Computed values

* zinc-blende gallium(III) nitride: PBE ε(0) 11.1; vs observed: static permittivity = 9.3 (zincblende)
* anatase TiO2 (I41/amd), -1% biaxial strain in the (001) plane: r²SCAN+D3(BJ) ε(0) 38.2; vs observed: unstrained TiO2 (anatase, I41/amd): static permittivity = 31 (298 K, at 1 MHz)
* trigonal InAlP2 (indium aluminum phosphide) (P3m1): PBEsol ε(0) 11.8
* 2H-WSSe: PBE+D3(BJ) ε(0) 12.6
* orthorhombic SnSiO4 (Cmmm), +1% biaxial strain parallel to (010): PBEsol ε(0) 13.3
* orthorhombic Pb2ZrGeO6 (Amm2), -1.2% biaxial strain parallel to (100): PBEsol ε(0) 71.2
* GaAl3As4 (Amm2), -1.5% uniaxial strain along [100]: PBEsol (remark: doubtful: the k-mesh, or the interpolation on it, may be too coarse) ε(0) 12.4
* scheelite-type zirconium orthosilicate: PBEsol ε(0) 15.7; vs observed: ZrSiO4 (phase not stated): static permittivity = 12.6
* tetragonal CsKHCl (P4mm): PBEsol ε(0) 6.3
* luzonite Ga3AlAs4 (P-43m), at 6 GPa: r2SCAN ε(0) 11.6
* chalcopyrite BeSiN2 (I-42d), +0.8% uniaxial strain along [001]: PBEsol ε(0) 8.6
* hexagonal lithium nitride (P6/mmm), +1% biaxial strain parallel to (0001): PBE (remark: doubtful) ε(0) 11.4; vs observed: unstrained Li3N (P6/mmm): static permittivity = 10.5 (in the basal plane, infrared reflectivity)
* Cu2GaInO4 (P-3m1): PBEsol (remark: doubtful) ε(0) 10.1
* trigonal GaAlN2 (gallium aluminum nitride) (P3m1), +1% biaxial strain parallel to (0001): PBEsol ε(0) 9.6
* cubic GaAl3N4 (gallium aluminum nitride) (P-43m): PBE ε(0) 9.1
* cubic cesium hexafluorostannate (Fm-3m): PBEsol ε(0) 7.2
* Ba2CuO2Cl (R-3m), -1% biaxial strain in the (0001) plane: PBEsol ε(0) 8.7
* monoclinic thorium titanate (C2/c), -1% strain applied along the [010] axis: r2SCAN ε(0) 33.3
* MgZnO2 (P3m1), +3.6% uniaxial strain along [0001], other dimensions held: PBE ε(0) 8.4
* anti-CdCl2-type caesium oxide, +1.2% biaxial strain parallel to (0001): r²SCAN+D3(BJ) ε(0) 11.1
* orthorhombic Mg3PAs (Pmm2), -3% biaxial strain parallel to (010): PBEsol (remark: doubtful) ε(0) 12.6
* rhombohedral lithium hexafluorophosphate (R-3): PBEsol ε(0) 5.3
* hexagonal WMoS4 (tungsten molybdenum sulfide) (P-6m2), at p = 3 GPa: PBE+D3(BJ) ε(0) 13.0
* cubic Al3InAs4 (aluminum indium arsenide) (P-43m), -1% strain applied along the [110] axis: PBE (remark: doubtful) ε(0) 13.0
* MgBeO2 (P3m1): PBEsol ε(0) 10.5
* monoclinic barium disulfide (C2/c), +3% biaxial strain parallel to (001): PBEsol ε(0) 10.2
* hexagonal tin carbide (P6_3mc): PBE (remark: doubtful) ε(0) 14.9
* ScAl3N4 (P3m1): PBEsol ε(0) 10.2; vs observed: Sc0.25Al0.75N (alloy, wurtzite, P63mc): static permittivity = 22 (film, along c, 300 K, capacitance-voltage)
* orthorhombic Ca3AsSb (Pmm2), +2% biaxial strain parallel to (001): PBE (remark: doubtful) ε(0) 11.6
* trigonal MgCdZnTe3 (magnesium cadmium zinc telluride) (P3m1): PBEsol (remark: doubtful) ε(0) 10.6
* griceite (lithium fluoride), +1% biaxial strain parallel to (001): RPBE+D3 ε(0) 13.6; vs observed: unstrained LiF (Fm-3m): static permittivity = 8.81
* matlockite-type SrFBr (P4/nmm), +5.4% shear strain between [001] and [110]: PBEsol ε(0) 9.1